Simulation summary

r2SCAN+rVV10 run on CsAuTlIn₃ [P4/mmm, #123] finished: K0 = 26 GPa
DFT (r2SCAN) run on MnFe₃Pd₅ [C2, #5] finished: formation enthalpy = -0.15 eV per atom
DFT (r2SCAN) run on AlRhO₃ [P6₃/mmc, #194], (101̄0) surface plane finished: surface energy σ = 2.27 J m-2
DFT (r2SCAN) run on Ti₂Ta₁₄WSi₄B₁₈ [Cmmm, #65] finished: net magnetic moment μ = 0.00 μB per atom
r2SCAN+rVV10 run on (SF₆)(F₂) [C2/c, #15], (201) surface plane finished: surface energy σ = 0.10 J m-2
r2SCAN+rVV10 run on BaCd₄Al₁₂Se₉S₁₂ [Pmn2₁, #31], neutral vacancy on the Cd sublattice (VCd) finished: change in net magnetic moment per vacancy = 0.00 μB
RPBE run on Ni₁₆Ag₃Sn₃As₇ [R3m, #160], (0001) surface plane, slab: large finished: H adsorption energy (RPBE) = -0.41 eV, Cl adsorption energy (RPBE) = -1.03 eV, RPBE adsorption energy of H relative to that of Cl = 0.62 eV
r2SCANh run on Ga₂₃Sn₆IrO₄₈ [P1, #1] finished: calculated band gap in the presence of spin-orbit coupling = 1.06 eV, crystal density = 6.05 g/cm^3, decomposition energy ΔEd (compound minus competing phases) = 22 meV atom⁻¹
DFT (r2SCAN) run on MgHgAl [P3̄m1, #164], (011̄1) surface plane (remark: perhaps lowered by a distortion) finished: surface energy σ = 0.42 J m-2
DFT (r2SCAN) run on Mn₃FeGe₂ [Ibam, #72], (010) surface plane finished: r2SCAN molecular adsorption energy of H₂O = -0.58 eV
DFT (r2SCAN) run on CaLu₁₄W₈TcO₄₈ [P1, #1] finished: net magnetic moment μ = 0.00 μB per atom
DFT (r2SCAN) run on Dy16O23(O2) [P1] finished: self-trapped hole (STH) binding energy = 1.21 eV, energy of the self-trapped hole level above the valence band maximum = 2.65 eV
DFT (r2SCAN) run on Pt₂CuB [Cmcm, #63] finished: crystal density = 15.55 g/cm^3, decomposition energy ΔEd (compound minus competing phases) = -13 meV atom⁻¹, atomization energy per atom = 5.60 eV per atom, electronic DOS g(EF) = 0.25 per eV per atom
DFT (r2SCAN) run on YNb3O6 [R-3] finished: largest atom-resolved magnetic moment = 0.11 μB, saturation magnetic polarisation Js = 0.00 T, energetic preference for ferromagnetism over the lowest-lying alternative ordering = -11 meV per magnetic atom
r2SCAN+U run on tetragonal spinel CuCr₂O₄ finished: K0 = 188 GPa; vs experiment: bulk modulus = 152 GPa (powder, 300 K, diamond-cell X-ray diffraction in helium)
hybrid DFT (HSE06) run on ZnBe₃O₄ [I4̄2m, #121] finished: calculated min. direct gap = 6.37 eV
r2SCAN+rVV10 run on NbS [P4/nmm, #129] finished: atomic volume = 15.8 Å^3/atom; vs experiment: NbS (P-6m2): volume = 15.55 Å³/atom (diffraction)
r2SCAN+rVV10 run on ordered Mg₀.₇₅Hg₀.₂₅Te [P4̄3m, #215], (210) surface plane finished: surface energy σ = 0.45 J m-2
hybrid DFT (HSE06) run on Ra2PbO4 [I4/mmm] finished: calculated min. direct gap = 3.00 eV, calculated band gap in the presence of spin-orbit coupling = 2.24 eV, crystal density = 9.27 g/cm^3, decomposition energy ΔEd (compound minus competing phases) = -36 meV atom⁻¹
r2SCAN, against HSE06's band edges run on KScSe2 [R-3m], As on Se's site finished: acceptor level position above Ev = 0.74 eV, acceptor PL peak energy = 1.12 eV, classical barrier for nonradiative carrier capture = 0.69 eV
DFT (r2SCAN) run on LaBe3H9 [P1] finished: formation enthalpy = -0.25 eV per atom
hybrid DFT (HSE06) run on GaAl2N3 [Imm2] finished: calculated min. direct gap = 4.59 eV; vs experiment: GaAl2N3 (alloy, P63mc): band gap = 4.87 eV (film, optical transmittance and reflectance)
r2SCAN+rVV10 run on Ga₃AsS₃ [Cmc2₁, #36] finished: calculated band gap = 1.97 eV
DFT (r2SCAN) run on SrZnO₂ [Pnma, #62] finished: high-frequency dielectric constant ε∞ (r2SCAN) = 3.88